DFT results

DFT-PBEsol predicts that Ta replacing vanadium (Ta$_{\mathrm{V}}$) in Ti$_2$VFe (P4/mmm) (1 of 8 replaced) has a substitution energy of 0.0 eV.
r²SCAN+SOC gives the (10-10) surface of MgIr2Sn2 (P-3m1) (11.6 Å film) a work function of 4.6 eV.
r²SCAN+SOC predicts that the ordered Sr$_{0.375}$Ca$_{0.625}$ (11$\bar{2}$0) surface (R$\bar{3}$m) (10.0 Å thick film) (remark: doubtful) has a density of states within about 0.2 eV of the Fermi level of 1.453 states/eV per atom.
HSEsol gives Hf substituting for Ti (3-fold site) in Ti3C2Si (P63/mmc) (1 in 24) a density of states within about 0.4 eV of the Fermi level of 0.253 states/eV per atom.
DFT-r2SCAN gives the Zr$_2$CoGe (100) surface (P2$_1$/m) (10.1 Å thick film) a density of states within about 0.2 eV of the Fermi level of 0.687 states/eV per atom.
DFT-r2SCAN gives a neutral S interstitial (S$_{\mathrm{i}}$) in CuSbSnS$_4$ (Imma) (supercell of 28 atoms) a density of states within about 0.4 eV of the Fermi level of 0.118 states/eV per atom.
DFT-r2SCAN predicts that PtSeTe (P2$_1$/m) (remark: doubtful: it includes the strain energy of another functional's geometry) has a formation energy of -0.4 eV/atom.
PBEsol+SOC gives Si replacing Al (Si$_{\mathrm{Al}}$) in L21 MnCu$_2$Al (x_Si = 25%) a net spin moment of the cell of 14.12 μB, a largest spin moment on one atom of 3.446 μB and a largest orbital moment on one atom, in size of 0.005 μB.
DFT-HSE06 predicts that a (100) slab of In$_2$Te (t ≈ 9 Å, outermost In atoms replaced with Tl) has a work function of 3.6 eV.
r²SCAN+rVV10 gives Ir replacing Ti (Ir$_{\mathrm{Ti}}$) in karrooite (magnesium dititanate) (1 of 12 replaced) a calculated gap between filled and empty levels of 0.746 eV.
DFT-HSE06 predicts that Ru replacing Rh (Ru$_{\mathrm{Rh}}$) (site 2 of 3) in Sr$_2$Rh$_4$InAs$_3$ (C222) (1 of 12 replaced) has a substitution energy of 0.3 eV.
DFT-r2SCAN predicts that ordered LaAs$_{0.8}$Sb$_{0.2}$ (Immm) has a lattice constant a of 4.428 Å, a lattice constant b of 6.286 Å and a lattice constant c of 22.20 Å.
DFT-r2SCAN gives a neutral C interstitial (C$_{\mathrm{i}}$) in Ti$_{10}$PdSb$_5$ (C2) (32 atoms per supercell, pure elements as reference) a formation energy of 1.0 eV.
DFT-r2SCAN predicts that the AgCu (100) surface (P4/nmm) (7.1 Å thick film) has a surface energy of 1.4 J/m2.
DFT-HSE06 gives Ba$_6$Zn$_3$InGe$_4$ (C2) (remark: doubtful: it includes the strain energy of another functional's geometry) an energy of mixing from Ba3Zn2Ge2 and Ba3In2Ge2 in the Immm structure of 5.111 meV/atom.
PBEsol+SOC gives CoRhF$_6$ (R$\bar{3}$) a density of states within about 0.2 eV of the Fermi level of 0.694 states/eV per atom, a largest spin moment on one atom of 2.849 μB and a largest orbital moment on one atom, in size of 0.223 μB.
vdW-DF-C09 gives In3AlGa2P6 (Cm) (remark: doubtful: it includes the strain energy of another functional's geometry) a formation energy of -0.3 eV/atom.
vdW-DF3-opt1 gives the (10-10) surface of Ti3N (R-3c) (7.3 Å film) a work function of 3.4 eV.
DFT-r2SCAN predicts that SrRhGa (P4/nmm) has a formation energy of -0.7 eV/atom.
DFT-HSE06 gives La$_2$PtPd$_2$ (Immm) a calculated band gap of 0.0 eV.
MACE-MPA-0+D3(BJ) (machine-learned potential) predicts that P replacing C (P$_{\mathrm{C}}$) (site 4 of 5) in GeC (germanium carbide) (P3m1) (1 of 15 replaced) has a substitution energy of 0.3 eV.
DFT-PBEsol predicts that the (100) surface of Ag8In (I4/mmm) (13.0 Å film) has a density of states within about 0.2 eV of the Fermi level of 0.295 states/eV per atom.
DFT-HSE06 gives Mo replacing Ta (Mo$_{\mathrm{Ta}}$) (site 2 of 4) in Ta$_4$Nb$_4$AsP$_7$ (Cm) (1 of 8 replaced) a density of states within about 0.4 eV of the Fermi level of 0.210 states/eV per atom.
HISS+SOC gives the La$_5$FeAg$_2$ (010) surface (Pbam) (18.3 Å thick film) a calculated band gap of 0.0 eV.
DFT-HSE06 gives a neutral Al antisite on the Au site (Al$_{\mathrm{Au}}$) in Sr$_2$Au$_2$Al (Fdd2) (supercell of 30 atoms) a density of states within about 0.4 eV of the Fermi level of 0.474 states/eV per atom.
DFT (LDA) predicts that the (100) surface of V4Ru4Ni5 (I4/m) (4.6 Å film) has a density of states within about 0.2 eV of the Fermi level of 1.028 states/eV per atom.
DFT-PBEsol predicts that Si$_6$CGe$_5$ (P1) has a calculated gap between filled and empty levels of 0.063 eV.
optPBE-vdW predicts that Ta replacing Nb (Ta$_{\mathrm{Nb}}$) in a sheet of NbSn$_3$S$_8$ (1 of 4 replaced) (remark: doubtful: it includes the strain energy of another functional's geometry) has a substitution energy of -0.2 eV.
DFT-r2SCAN gives the ordered In$_{0.5}$Ga$_{0.5}$S (100) surface (P2$_1$/m) (12.7 Å thick film) an electron affinity of 4.0 eV.
M06-SX gives Sc$_2$SiSe (R$\bar{3}$m) a calculated band gap of 0.0 eV.
DFT-PBEsol gives a neutral missing O atom (v$_{\mathrm{O}}$) (site 2 of 6) in ordered Mg$_{0.5}$Zn$_{0.5}$O (Pmm2) (32 atoms per supercell, pure elements as reference) a formation energy of 4.3 eV.
SOGGA11 predicts that P substituting for O (next to 2 Ca and 3 In) in CaIn2O4 (Cmcm) (1 in 16) (remark: doubtful) has a calculated widest gap near the Fermi level of 0.604 eV. When undoped CaIn2O4 (orthorhombic, Pnma) is measured, the band gap is 3.88 eV (powder, diffuse reflectance).